Simulation summary

When Ba2BiInS5 in Cmc21 is calculated with optB88-vdW, the a-axis length is 4.195 Å, the b is 18.410 Å and the lattice parameter c is 12.837 Å. Experiment gives Ba2BiInS5 (Cmc21) a = 4.253, b = 18.252, c = 12.685 Å (293 K, diffraction, on the paper's own axes). When L21 Ni$_2$MnIn is calculated with vdW-DF-cx, the a-axis length is 5.978 Å. When it is measured, a = 6.071 Å (L2_1, X-ray diffraction). We ran r2SCAN+rVV10 on Zr2Ag in I4/mmm and found that its a-axis length is 3.246 Å and its lattice parameter c is 11.984 Å. As measured, it has a = 3.246, c = 12.004 Å (X-ray powder diffraction). We ran DFT-HSE06 on brucite magnesium hydroxide in P-3m1 and found that its a-axis length is 3.150 Å and its lattice parameter c is 4.797 Å. In experiments on it, a = 3.147, c = 4.769 Å (brucite). We ran vdW-DF-cx on BaLa2In2S7 in Pbam and found that its a-axis length is 11.507 Å, its b is 12.286 Å and its lattice parameter c is 4.055 Å. We ran rev-vdW-DF2 on Ni$_2$Mo$_3$O$_8$ in P6$_3$mc and found that its a-axis length is 5.757 Å and its lattice parameter c is 9.809 Å. Experiment gives it a = 5.757, c = 9.88 Å (300 K, powder diffraction). We ran DFT-HSE06 on fangite (Tl$_3$AsS$_4$) and found that its a-axis length is 9.284 Å, its b is 11.092 Å and its lattice parameter c is 9.297 Å. Experiment gives Tl3AsS4 (Pnma) a = 8.894, b = 10.855, c = 9.079 Å (diffraction, on the paper's own axes). We ran PBE0 on RbSn2Br5 in I4/mcm and found that its a-axis length is 8.532 Å and its lattice parameter c is 15.313 Å. Measurements on it find a = 8.433, c = 14.735 Å (tetragonal, (NH4)Pb2Br5 type, 295 K, neutron powder diffraction). We ran DFT (LDA) on cubic spinel cadmium indate and found that its a-axis length is 9.092 Å. Experiment gives it a = 9.165 Å (spinel). When Cu$_3$Mg(OH)$_6$Cl$_2$ in P-3m1 is calculated with optB88-vdW, the a-axis length is 6.267 Å and the lattice parameter c is 5.755 Å. When it is measured, a = 6.273, c = 5.747 Å (293 K, diffraction). We ran rVV10 on orthorhombic SiP in Cmc21 and found that its a-axis length is 3.559 Å, its b is 20.797 Å and its lattice parameter c is 13.665 Å. As measured, SiP (Cmc21) has a = 3.526, b = 20.563, c = 13.666 Å (293 K, diffraction, on the paper's own axes). When ScAg2 in I4/mmm is calculated with rev-vdW-DF2, the a-axis length is 3.534 Å and the lattice parameter c is 8.875 Å. Experimentally, it has a = 3.519, c = 8.992 Å (MoSi2 type). We ran DFT-PBE on Cs$_2$CuNbSe$_4$ in Fddd and found that its a-axis length is 5.820 Å. Experimentally, Cs2CuNbSe4 (Fddd) has a = 5.804, b = 14.486, c = 25.418 Å (293 K, diffraction, on the paper's own axes). We ran rev-vdW-DF2 on YCd$_4$O(BO$_3$)$_3$ in Cm and found that its a-axis length is 7.948 Å, its b is 15.782 Å, its lattice parameter c is 3.497 Å and its crystallographic angle β is 99.76 °. When osmium sesquisilicide (Os$_2$Si$_3$) in Pbcn is calculated with PBE+D3, the a-axis length is 11.121 Å, the b is 8.962 Å and the lattice parameter c is 5.571 Å. When it is measured, a = 11.094, b = 8.927, c = 5.551 Å (diffraction, on the paper's own axes). We ran rVV10 on Y3Ga5O12 in Ia-3d and found that its a-axis length is 12.457 Å. When it is measured, a = 12.29 Å (garnet, single crystal). When B2 cobalt aluminide is calculated with B3LYP, the a-axis length is 2.870 Å. When CoAl (Pm-3m) is measured, a = 2.862 Å (CsCl type). We ran revPBE+D3 on Li2GeO3 in Cmc21 and found that its a-axis length is 9.556 Å, its b is 5.435 Å and its lattice parameter c is 4.868 Å. In the lab, it shows a = 9.634, b = 5.481, c = 4.843 Å (diffraction, on the paper's own axes). We ran BLYP on CuAs2O4 in P42/mbc (remark: it relaxed far from the starting structure) and found that its a-axis length is 9.923 Å and its lattice parameter c is 5.744 Å. As measured, it has a = 8.55 Å (trippkeite). When chalcopyrite copper gallium sulfide in I-42d is calculated with HSEsol, the a-axis length is 5.297 Å and the lattice parameter c is 10.439 Å. Measurements on it find a = 5.347, c = 10.474 Å (chalcopyrite, 298 K). We ran OFR2 on L12 Zr$_3$Al and found that its a-axis length is 4.361 Å. Experiment gives Zr3Al (Pm-3m) a = 4.37 Å (L1_2). When zincblende copper(I) chloride in F-43m is calculated with r2SCAN+D4, the a-axis length is 5.331 Å. Measurements on it find a = 5.416 Å (sphalerite, 298 K). We ran BLYP on GdPd in Cmcm and found that its a-axis length is 3.897 Å, its b is 10.975 Å and its lattice parameter c is 4.580 Å. Experiment gives it a = 3.736, b = 10.55, c = 4.548 Å (diffraction, on the paper's own axes). When face-centered cubic lead is calculated with revPBE+D3, the a-axis length is 4.937 Å. As measured, it has a = 4.951 Å (fcc, 298 K). When BaLa$_2$ZnO$_5$ in I4/mcm is calculated with revPBE, the a-axis length is 6.992 Å and the lattice parameter c is 11.794 Å. Experiment gives BaLa2ZnO5 (I4/mcm) a = 6.91, c = 11.598 Å (diffraction). When orthorhombic YFeO3 in Pnma is calculated with B3LYP, the a-axis length is 5.629 Å, the b is 7.686 Å and the lattice parameter c is 5.319 Å. Experiment gives it a = 5.591, b = 7.604, c = 5.282 Å (powder XRD, on the paper's own axes). We ran BLYP on C1b MnNiSb and found that its a-axis length is 6.021 Å. When MnNiSb (F-43m) is measured, a = 5.915 Å (MgAgAs type). When monoclinic lithium zirconate is calculated with optB88-vdW, the a-axis length is 5.378 Å, the b is 9.064 Å, the lattice parameter c is 5.407 Å and the crystallographic angle β is 111.85 °. When it is measured, a = 5.427, b = 9.031, c = 5.423 Å (powder X-ray diffraction, on the paper's own axes). When cubic Laves phase lanthanum dialuminide is calculated with B3LYP, the a-axis length is 8.234 Å. Experiment gives LaAl2 (Fd-3m) a = 8.12 Å (Cu2Mg type (C15)). We ran DFT-r2SCAN on L10 PtHg and found that its a-axis length is 3.002 Å and its lattice parameter c is 3.906 Å. In the lab, it shows a = 2.971, c = 3.825 Å (diffraction). We ran DFT-r2SCAN on PbAlO(BO3) in Pnma and found that its a-axis length is 7.013 Å, its b is 5.746 Å and its lattice parameter c is 8.046 Å. In experiments on PbAlO(BO3) (Pnma), a = 6.921, b = 5.713, c = 8.021 Å (diffraction, on the paper's own axes). When Magnéli phase tetratitanium heptoxide is calculated with r2SCAN+D3, the a-axis length is 5.573 Å, the b is 6.897 Å, the lattice parameter c is 7.089 Å, the angle between the b and c axes is 64.20 °, the crystallographic angle β is 71.18 ° and the γ is 74.97 °. Measurements on it find a = 5.593 Å (X-ray diffraction, on the paper's own axes).